Simulation summary

- H<sub>4</sub>NiRb<sub>2</sub> in I4/mmm: PET-OMat-S (machine-learned potential) elastic stiffness coefficient c<sub>44</sub> 5.17 GPa, VRH Poisson's ratio 0.292, longitudinal sound speed in the polycrystalline material 2.864 km s⁻¹, v<sub>t</sub> (polycrystal) 1.552 km s⁻¹, elastic-constant Debye temperature T<sub>D</sub> 189.6 K
- SSeSn in Pccm: r2SCANh calculated E<sub>gap</sub> 2.54 eV; vs measured: SSeSn (alloy, P-3m1): band gap 1.59 eV (nanostructure, diffuse reflectance)
- Au<sub>3</sub>KLiNaP<sub>2</sub> in R3m: vdW-DF-cx volume per atom 21.8 Å³/atom
- CoNi<sub>9</sub>Pd<sub>2</sub> in P4/mmm: EAM (force field) (remark: without LO-TO splitting) ω<sub>max</sub>(Γ) 297 cm^-1